HSE06+BSE run on wurtzite BeO in P63mc, +2% uniaxial strain along [11-20] finished: binding energy of the lowest direct exciton = 0.652 eV, energy of the lowest bright exciton = 8.698 eV, refractive index at 589 nm with excitons = 1.794; vs measured: unstrained BeO (hexagonal, P63mc): refractive index 1.719 (293 K); unstrained BeO (wurtzite, P63mc): exciton binding energy 175 meV
DFT-HSE06 run on PtAs2 in Pa-3 finished: calculated smallest direct gap = 1.458 eV
DFT-HSE06 run on CsYBiH in P3m1, on the lattice of CsInBiH finished: calculated band gap = 2.34 eV
DFT (LDA) run on Al2Br6Pb in R3, #146 finished: elastic constant C13 = 5.61 GPa, elastic constant C33 = 24.29 GPa, elastic constant C44 = 4.54 GPa, Poisson's ratio (Hill average) = 0.283
r2SCAN+SOC run on Lu2InSn3O6 in C2/m finished: density of states within about 0.4 eV of the Fermi level = 0.124 states/eV per atom
DFT-HSE06 run on Au2BaMgSn in I-4m2, #119 finished: bulk modulus = 58 GPa
DFT-HSE06 run on MgO3Si in R32, #155, under 8 GPa pressure finished: calculated band gap = 7.63 eV; vs measured: MgO3Si (enstatite, Pbca) at ambient pressure: band gap 8.8 eV (300 K, normal-incidence specular reflectance)
DFT-PBEsol run on Ag5CdSr in I-4m2, #119 finished: elastic constant C44 = 18.87 GPa, Poisson's ratio (Hill average) = 0.362, longitudinal speed of sound in a polycrystal = 3.546 km/s, transverse speed of sound in a polycrystal = 1.649 km/s, elastic Debye temperature = 203.3 K
DFT-PBEsol run on AgSe4SiTl in I-4, #82 finished: volume = 25.2 Å³/atom
rVV10 run on HfPt2Se4Te4Zr in Cm, #8 finished: volume = 26.6 Å³/atom
DFT-PBEsol run on FeGa2S4 in P-42m, #111, with the lattice vectors of FeGa2Se4 (remark: without LO-TO splitting) finished: top optical phonon = 300 cm-1
DFT-PBEsol run on ordered Mg0.625Hg0.375S in P3m1, #156 (remark: without LO-TO splitting) finished: top optical phonon = 393 cm-1
DFT-PBEsol run on Al2NiRh in Fm-3m, #225 finished: volume = 12.6 Å³/atom
LC-ωPBE run on Cs3Mo2NaO8 in P-3m1, #164 finished: shear modulus (Hill average) = 10.23 GPa, Young's modulus (Hill average) = 26.78 GPa, elastic constant C11 = 39.94 GPa, elastic constant C12 = 20.77 GPa, elastic constant C13 = 6.66 GPa, elastic constant C33 = 62.34 GPa
DFT-PBEsol run on AlAsGa2P2 in Imm2, #44 finished: bulk modulus = 80 GPa
DFT (LDA) run on GePbSn in P3m1, #156 (remark: without LO-TO splitting) finished: top optical phonon = 217 cm-1
HISS run on BaGa2PbO6 in R-3 finished: elastic Debye temperature = 367.7 K
DFT-HSE06 run on Hf4RhCd in P4/mmm finished: energy of formation = -0.43 eV/atom
TM run on BaHBrCl in Pm, at 2 GPa finished: volume = 24.9 Å³/atom
DFT-HSE06 run on CdGeP2 chalcopyrite finished: volume = 22.5 Å³/atom; vs measured: volume 22.15 Å³/atom (diffraction)
DFT-HSE06 run on AlFe2Zr2 in Immm, #71 finished: elastic Debye temperature = 381.1 K
DFT-PBEsol run on NPTi2 in R3m, #160 finished: energy of formation = -1.55 eV/atom
DFT-PBEsol run on AuAlSeS in P-1 finished: hole mass (harmonic mean over directions) = 0.366 m_e, shear modulus (Hill average) = 31.81 GPa, Young's modulus (Hill average) = 83.45 GPa, highest zone-centre vibration of the computed cell = 419.4 cm⁻¹, energy of mixing from AuAlS2 and AuAlSe2 in the C2/c structure = 13.32 meV/atom, Poisson's ratio (Hill average) = 0.312
DFT-r2SCAN run on Mg3Pt4Sb4Y in P-43m, #215 (remark: doubtful) finished: density of states within about 0.4 eV of the Fermi level = 0.340 states/eV per atom, energy of mixing from MgPtSb and YPtSb in the F-43m structure = 24.45 meV/atom